formula  symmetry  system  method  remark  result  measured
wurtzite AlSb  P63mc  +3% shear strain between [11-20] and [0001]  PBE  doubtful  direction-averaged optical dielectric constant 11.83  unstrained AlSb (F-43m): electronic permittivity = 10.24
trigonal ordered Mg0.5Zn0.5O  P3m1  -  AM05  -  enthalpy of formation -2.01 eV atom⁻¹  -
trigonal Co6NbHfTa2Ge2  P3m1  -  optB88-vdW  -  mean atomic volume 13.3 Å3/atom  -
vacancy-ordered double perovskite Rb2SnBr6  Fm-3m  -  PBEsol  -  ν (Hill average) 0.281; isotropic aggregate VP 2.254 km/s; aggregate shear-wave velocity VS 1.244 km/s; Debye temperature from elastic constants 128.3 K  -
orthorhombic tridymite (SiO2)  C2221  -  PBEsol  -  softest optical mode frequency at q = 0 (negative if unstable) 42.74 1/cm; direction-averaged optical dielectric constant 2.214; polarization-averaged long-wavelength refractive index 1.488  SiO2 (amorphous): refractive index = 1.45 (infrared); SiO2 (α-quartz, P3121): electronic permittivity = 2.4
rutile molybdenum dioxide  -  -  r²SCAN  -  DOS near EF (about ±0.2 eV) 0.210 states/eV per atom; degree of spin polarisation around EF 100 %; maximum site-projected spin moment 1.861 μB  -
rhombohedral ordered Cd0.2Mg0.8S  R3m  -  PBEsol  -  crystallographic density Dx 2.671 g/cm3; average nearest-neighbor distance 2.453 Å; unit-cell parameter a 4.029 Å; cell length c 49.07 Å; average distance from the Mg site to its 4 nearest neighbors 2.452 Å  -
SnTaTe4  -  atomically thin sheet  PW91  -  workfunction 4.74 eV  -
3R-NbS2  R3m  -  GFN1-xTB (tight binding)  -  mean atomic volume 16.0 Å3/atom  -
CaMgAsI  Pmm2  +1% biaxial strain in the (001) plane  AM05  -  strain energy Es 0.629 meV/atom; avg. in-plane stress (+ = tension) 0.289 GPa  -
pyrochlore Lu2Hf2O7  Fd-3m  -  PBE  -  shear modulus (VRH average) 98.22 GPa; E_Hill 248.4 GPa; elastic stiffness coefficient c11 326.2 GPa; elastic stiffness coefficient c12 100.8 GPa; elastic stiffness coefficient c44 89.60 GPa  -
orthorhombic chromium tantalate  Cmmm  (001) biaxial strain, ε∥ = -3%, ε⊥ = 0  r²SCAN  -  maximum site-projected spin moment 2.834 μB  -